Computed values

TaMoC2 (space group P-3m1)
functional: GGA-PBEsol
V/N: 11 Å3/atom

SnSi3 (space group P3m1)
functional: r²SCAN
length of lattice vector a: 4.025 Å
cell length c: 6.689 Å
density: 3.592 g/cm^3
avg. NN distance rNN: 2.421 Å
d_min(Sn–first shell): 2.527 Å
longest center-to-vertex distance in the Sn coordination polyhedron: 2.607 Å

RuCoNiAl3 (space group P4mm)
functional: DFT-LDA
electronic DOS in a window of about ±0.2 eV centered on the Fermi energy: 0.393 states/eV per atom

Ti2CS (space group P6_3/mmc), biaxially strained by +1% in the (0001) plane
functional: PW91
electronic DOS in a window of about ±0.2 eV centered on the Fermi energy: 0.283 states/eV per atom
strain-induced change in total energy: 2.842 meV atom⁻¹
direction-averaged in-plane stress σip (positive for tension): 3.587 GPa

NiCu (space group I4_1/amd)
functional: GGA-PBE
average band velocity magnitude at EF: 2.084 10⁵ m/s

CuAlO2 (space group P63/mmc), on the lattice of CuGaO2
functional: GGA-PBEsol
avg. NN distance rNN: 1.913 Å
mean bond length between the Al site and its 6 nearest neighbours: 1.968 Å

Mg2Cd (space group Cmcm)
functional: RPBE
electronic DOS in a window of about ±0.4 eV centered on the Fermi energy: 0.312 states/eV per atom

GaAlN2 (space group P4/mmm), -1% uniaxial strain along [001]
functional: DFT-LDA
remark: without LO-TO splitting
highest Γ-point phonon frequency: 701 cm⁻¹

B1 YAs, biaxially strained by -1.5% in the (001) plane
functional: GGA-PBEsol
intrinsic resistivity at 300 K: 18 micro-ohm cm

AlAs, biaxially strained by +0.75% in the (110) plane
functional: GGA-PBE
strain-induced change in total energy: 1.138 meV atom⁻¹
direction-averaged in-plane stress σip (positive for tension): 1.060 GPa

SiC (space group P63/mmc)
functional: GFN1-xTB (tight binding)
relative energy vs. the wurtzite polymorph: 827.2 meV atom⁻¹

NaGe3 (space group Pm-3m)
functional: PET-OMAD-S (machine-learned potential)
V/N: 19 Å3/atom

KSe3Br (space group R3m)
functional: r²SCAN
density: 3.349 g/cm^3
avg. NN distance rNN: 2.704 Å
length of lattice vector a: 7.797 Å
cell length c: 10.05 Å
average first-shell bond length around the Se site: 2.407 Å

GaSb
functional: GGA-PBEsol
polycrystalline shear modulus in the Voigt-Reuss-Hill approximation: 30.54 GPa
polycrystalline Young's modulus (Hill): 76.49 GPa
elastic stiffness constant C11: 80.20 GPa
elastic stiffness constant C12: 37.06 GPa
elastic stiffness constant C44: 38.57 GPa
Hill-averaged Poisson ratio: 0.252
experiment: shear modulus = 34.2 GPa (isotropic average of measured elastic constants), Young's modulus = 76 GPa (cubic, 298 K), C11 = 88.5 GPa (ZnS type, single crystal, adiabatic), C12 = 40.26 GPa (zincblende, 298 K), C44 = 43.2 GPa (cubic), Poisson's ratio = 0.3 (sphalerite)

Au2CuIn (space group P3m1)
functional: GGA-PBEsol
elastic stiffness constant C33: 193.8 GPa
elastic stiffness constant C44: 35.81 GPa
ħω_p (directional average): 6.514 eV
ħω_p,ab: 6.426 eV
unscreened plasma frequency along c: 6.688 eV
direction-averaged ρλ: 12.42 10⁻¹⁶ Ω m²

AlBAs2 (space group P-4m2)
functional: DFT-LDA
calculated Eg (direct): 0.601 eV

zinc-blende CdSe (space group F-43m)
functional: GGA-PBEsol
polycrystalline shear modulus in the Voigt-Reuss-Hill approximation: 15.61 GPa
polycrystalline Young's modulus (Hill): 42.62 GPa
elastic stiffness constant C11: 64.57 GPa
elastic stiffness constant C12: 46.56 GPa
elastic stiffness constant C44: 22.57 GPa
highest Γ-point phonon frequency of the simulation cell: 183.5 cm⁻¹
experiment: CdSe (F-43m): Young's modulus = 53 GPa (film, on GaSb (211)B substrate, nanoindentation); CdSe (P63mc): shear modulus = 15.3 GPa

alpha-CaF2, biaxially strained by -0.5% in the (001) plane
functional: HSE
calculated Eg (direct): 9.783 eV
experiment: unstrained CaF2 (Fm-3m): smallest direct gap = 12.1 eV (far-UV reflectance)

O3-NaCoO2 (space group R-3m), biaxially strained by +1% in the (0001) plane, cell otherwise fixed
functional: LDA (VWN)
conduction-band effective mass: 1.09 m_0

AlB3N4 (space group P-43m)
functional: PET-OMat-S (machine-learned potential)
V/N: 7 Å3/atom

α-ThSi2-type LaSi2 (space group I41/amd), on the lattice of SrSi2
functional: GGA-PBEsol
remark: without LO-TO splitting
highest Γ-point phonon frequency: 405 cm⁻¹

D022 TiAl3 (space group I4/mmm)
functional: GGA-PBEsol
intrinsic resistivity at 300 K: 10 micro-ohm cm
experiment: TiAl3 (I4/mmm): resistivity = 20 μΩ cm (film, approximate value)

cubic Li2S, under uniaxial strain of -2% in the [111] direction
functional: PET-OMAD-S (machine-learned potential)
V/N: 15 Å3/atom
experiment: unstrained Li2S (Fm-3m): volume = 15.62 Å³/atom (diffraction)

NbW3 (space group Fm-3m)
functional: PET-OMAD-S (machine-learned potential)
transverse sound velocity vt of the polycrystalline aggregate: 2.432 km/s
ΘD (elastic): 321.6 K